## ordered Ga₀.₂₅Al₀.₇₅P₀.₂₅As₀.₇₅ (space group R3m, #160)
HSE06@PBE results
calculated widest gap near the Fermi level: 1.896 eV
calculated gap between filled and empty levels: 1.896 eV

## ordered Sn₀.₅Ge₀.₅O₂ (space group Cmmm, #65), neutral Ge-site vacancy (VGe), 24-atom supercell
HSE06 results
calculated widest gap near the Fermi level: 1.303 eV
calculated gap between filled and empty levels: 0.000 eV
net spin moment of the cell: 4 μB
largest spin moment on one atom: 0.575 μB

## orthorhombic ferrous disulfide, neutral S on the Fe site (SFe), 24-atom supercell
r2SCAN+rVV10 results
remark: doubtful: the moment doesn't fit the electron count, so bands are partly filled on this k-mesh
calculated widest gap near the Fermi level: 0.207 eV
calculated gap between filled and empty levels: 0.000 eV

## ordered WSe₁.₂₅Te₀.₇₅ (space group P3m1, #156), As at the Te position (AsTe) (site 2 of 3), substitution level 1/9
vdW-DF-cx results
calculated widest gap near the Fermi level: 0.237 eV
calculated gap between filled and empty levels: 0.000 eV

## sillimanite (Al₂SiO₅), Ge at the Si position (GeSi), substitution level 1/4
r2SCAN results
calculated widest gap near the Fermi level: 5.423 eV
calculated gap between filled and empty levels: 5.423 eV
measured: undoped Al2SiO5 (Pnma): band gap = 9.1 eV (single crystal, XPS valence edge plus core-level electron energy loss onset)

## MgZnGa4O8 (space group F-43m), neutral Zn-on-Ga antisite, 28-atom cell
LDA results
calculated widest gap near the Fermi level: 2.142 eV
calculated gap between filled and empty levels: 0.000 eV
measured: undoped MgZnGa4O8 (alloy, Fd-3m): band gap = 4.75 eV (optical absorption)

## ordered Hf₀.₂Zr₀.₈O₂ (space group I4/m, #87)
HSE03 results
calculated widest gap near the Fermi level: 4.732 eV
calculated gap between filled and empty levels: 4.732 eV

## ordered MoS₀.₅Se₁.₅ (space group P3m1, #156)
r2SCANh results
calculated widest gap near the Fermi level: 1.362 eV
calculated gap between filled and empty levels: 1.362 eV